Formula; Space group; System; experimental value; Method; Remark; Result
Ge5Si2C; P3m1, #156; -3% uniaxial strain along [11-20]; -; GGA-PBEsol; -; theoretical band gap 0.00 eV
IrMoSe4; -; nanosheet; -; GGA-PBE; -; largest spin moment on one atom 0.710 μB
WTe2; -; sheet; -; PET-OMAD-S (machine-learned potential); without LO-TO splitting; highest zone-center phonon frequency 244 cm⁻¹
ordered Rb0.5Li0.5Ta0.5Nb0.5O3; R3m, #160; -; -; GGA-PBEsol; -; theoretical smallest direct gap 2.515 eV
PbSnI6; -; nanosheet, +2.4% biaxial strain in its plane; -; GLLB-SC; -; theoretical band gap 1.92 eV
AlB2-type HfB2; P6/mmm; -; volume = 9.90 Å³/atom (diffraction); GGA-PBEsol; -; volume 9.7 Å³ per atom
K2AgF4 (potassium tetrafluoroargentate(II)); Cmmm, #65; -; -; r²SCAN; doubtful: it includes the strain energy of another functional's geometry; formation energy -2.15 eV per atom
ordered In0.5Al1.5O3; Cm, #8; +1.6% biaxial strain in the (010) plane; -; GGA-PBEsol; -; theoretical band gap 2.96 eV
CuInTe2 (copper indium ditelluride); -; nanosheet; -; HSEsol; -; ionization potential 5.37 eV
ordered Mg0.2Zn0.8S; R3m, #160; -3% biaxial strain in the (0001) plane; -; GGA-PBEsol; -; "hole mass (harmonic mean over directions) 0.474 m_e; energy relative to the unstrained cell 17.44 meV/atom; mean in-plane stress, positive in tension -4.676 GPa"
4H-cadmium(II) telluride; P63mc, #186; -; CdTe (F-43m): highest zone-centre phonon = 141 cm⁻¹ (Raman scattering); GGA-PBEsol; without LO-TO splitting; highest zone-center phonon frequency 158 cm⁻¹
WNbO4; Cmmm, #65; at 10 GPa; -; r²SCAN; -; density of states within about 0.2 eV of the Fermi level 0.450 states/eV per atom
Al3PAs2; Imm2, #44; +2% uniaxial strain along [010]; -; r²SCAN; -; "lowest optical phonon at the zone centre (negative if imaginary) 105.2 cm⁻¹; mean electronic relative permittivity 7.954; long-wavelength refractive index (mean over directions) 2.820"
2H-lead diiodide; -; -0.75% biaxial strain in the (0001) plane; unstrained PbI2 (P-3m1): volume = 41.79 Å³/atom (diffraction); PET-OMat-S+D3(BJ) (machine-learned potential); -; volume 41.5 Å³ per atom
YPtSn; F-43m, #216; -; -; LDA; -; "density of states within about 0.2 eV of the Fermi level 1.111 states/eV per atom; mean Fermi velocity 2.808 10⁵ m/s"
WMoO5; Amm2, #38; -1.5% biaxial strain in the (100) plane; -; GGA-PBE; -; theoretical band gap 0.00 eV